Experiment gives SrZnF4 (I41/a) a volume of 14.42 Å³/atom (diffraction). Calculations on SrZnF₄ [Cmcm] with r²SCAN yield a volume of 14 Å³ per atom.

With MACE-MPA-0 (machine-learned potential), we obtain for BaSc₂S₄O₁₂ [P1̄] a lowest optical phonon at the zone centre (negative if imaginary) of 48.33 cm⁻¹.

With evGW0@PBEsol, we obtain for CSe [Pnma] (under 0.5 GPa) (remark: doubtful: the result may owe much to the strain of another method's geometry) a median energy of the optical transitions of 7.708 eV.

With DFT-LDA, we obtain for Ag₃In [I4/mmm] (uniaxial strain ∥ [001]: -0.8%) a density of states within about 0.2 eV of the Fermi level of 0.292 states/eV per atom and a mean Fermi velocity of 12.78 10⁵ m/s.

With r²SCAN+rVV10, we obtain for LiVPtHg [F4̄3m] (keeping the LiVPtZn lattice) a calculated smallest direct gap of 0.696 eV.

Calculations on LaYTi₂O₆ [P4/mmm] (keeping the LaYSc₂O₆ lattice) with PBEsol+DMFT yield a largest lasting moment of a d shell in the paramagnet of 0.256 μB, a largest instantaneous moment of a d shell of 1.313 μB and a mass enhancement of the quasiparticles of 1.415.

Calculations on BiScTe₃ [R3m] with r²SCAN yield a hole mass (harmonic mean over directions) of 0.353 m_e.

With r²SCAN, we obtain for MnPt4CoNi3 [Imm2] (+3% biaxial strain in the (001) plane, other dimensions held) a density of states within about 0.2 eV of the Fermi level of 0.766 states/eV per atom, a spin polarisation near the Fermi level of -32.94 %, a largest spin moment on one atom of 3.999 μB, an energy relative to the unstrained cell of 31.02 meV/atom and a mean in-plane stress, positive in tension of 11.48 GPa.

With SevenNet-0 (machine-learned potential), we obtain for Rh₂Pt₇ [P3̄1m] an elastic constant C44 of 44.53 GPa, a Poisson's ratio (Hill average) of 0.400, a longitudinal speed of sound in a polycrystal of 4.053 km/s, a transverse speed of sound in a polycrystal of 1.654 km/s and an elastic Debye temperature of 224.1 K.

With DFT-LDA, we obtain for CoNi₂Ge [P4/mmm] a formation energy of -0.3 eV per atom.

Calculations on Ba₄Pt₂AuZn [P6̄m2] (under biaxial strain of +2.4% in the (112̄0) plane) with WC yield a volume of 37 Å³ per atom.

Calculations on Sr₉Cd₄Bi₉ [Pbam] with GGA-PBEsol yield a volume of 34 Å³ per atom.

Calculations on Co₂Pt₃Ni₂ [I4mm] (uniaxial strain ∥ [110]: -1.2%) with GGA-PBEsol yield a net magnetic moment of 0.8 μB per atom.

With r²SCAN+rVV10, we obtain for Sc₂Ti₂CdSb [I4mm] a net magnetic moment of 0.6 μB per atom.

Calculations on Cu₁₀AlSn [P6̄2m] with MACE-MPA-0 (machine-learned potential) yield an elastic constant C44 of 40.03 GPa, a Poisson's ratio (Hill average) of 0.349, a longitudinal speed of sound in a polycrystal of 4.662 km/s, a transverse speed of sound in a polycrystal of 2.246 km/s and an elastic Debye temperature of 320.2 K.

With PET-OMat-S (machine-learned potential), we obtain for Sc4FePd2Zn [R-3m] a volume of 18 Å³ per atom.

Calculations on Ba₆SnO₈ [Fm3̄m] (under biaxial strain of +1.5% in the (001) plane) with HSE yield a calculated smallest direct gap of 2.823 eV and a mean in-plane stress, positive in tension of 2.000 GPa.

Calculations on Ca2CdPt4Ge3 [P-4m2] with GGA-PBEsol yield a density of states within about 0.2 eV of the Fermi level of 0.539 states/eV per atom, an elastic constant C11 of 126.4 GPa, an elastic constant C12 of 84.09 GPa, an elastic constant C13 of 117.9 GPa, an elastic constant C33 of 167.0 GPa and an elastic constant C44 of 32.62 GPa.

With GGA-PBEsol, we obtain for BeCd₄S₅ [I4̄] (ε_biax = +2.25% in the (001) plane, all other strains zero) a mean electron effective mass of 0.15 electron masses.

With r²SCAN, we obtain for MnFe₄Pt₃ [Pm] (under biaxial strain of +1% in the (001) plane) a net magnetic moment of 0.0 μB per atom.

Calculations on HfMoCN [P3m1] with r²SCAN yield a volume of 11 Å³ per atom.

Calculations on TaTiW₂ [P4₂/mmc] with HSE (remark: doubtful: it includes the strain energy of another functional's geometry) yield an energy relative to the Fm-3m order of 11.14 meV/atom.

Calculations on Ca₄ZnCu₅Al₂ [Amm2] with r²SCAN yield a lattice constant a of 8.521 Å, a lattice constant b of 5.474 Å, a lattice constant c of 9.428 Å, a density of 4.512 g/cm³ and a mean distance to the nearest neighbour of 2.774 Å.

Calculations on C₇H₆Cl₄N₂O₂ [Cc] (under 2 GPa) with r²SCAN+D3(BJ) (remark: doubtful: two programs disagree under rVV10) yield a hole mass (harmonic mean over directions) of 5.072 m_e.

Calculations on SrMg₃PbN₄ [P1] (P1 ordering, 46% unlike pairs) with SCAN yield a mean electron effective mass of 0.17 electron masses.

Calculations on ordered Ge₀.₅Si₀.₅O₂ [C222₁] (under biaxial strain of +1% in the (010) plane) with GGA-PBEsol yield an energy relative to the unstrained cell of 0.065 meV/atom and a mean in-plane stress, positive in tension of 0.441 GPa.

With r²SCAN, we obtain for CSe₂ [P4₂/mnm] (under 4 GPa) a mean electron effective mass of 0.63 electron masses.

With r²SCAN, we obtain for ordered Rb₁.₅K₀.₅CuSb [Pm] (remark: doubtful) a hole mass (harmonic mean over directions) of 1.916 m_e.

Calculations on Sc9Al3N2 [P-3m1] (at 16 GPa) with GGA-PBEsol (remark: doubtful: the average over energy may be far from the value at the Fermi level itself, and can even change the other way) yield a density of states within about 0.4 eV of the Fermi level of 0.650 states/eV per atom.

With GGA-PBEsol, we obtain for ScBiSe3 [P-1] (on the lattice of ScBiS3) a mean electron effective mass of 1.13 electron masses.

With vdW-DF-cx, we obtain for MnFe₂Ni [P4/mmm] (under biaxial strain of +1.6% in the (001) plane) (remark: doubtful) a density of states within about 0.2 eV of the Fermi level of 1.078 states/eV per atom, a mean Fermi velocity of 3.009 10⁵ m/s, a spin polarisation near the Fermi level of 10.43 % and a largest spin moment on one atom of 1.877 μB.

Calculations on ScPtCo₂ [P4/mmm] (udud magnetic order) with GGA-PBEsol yield a mean distance to the nearest neighbour of 2.663 Å.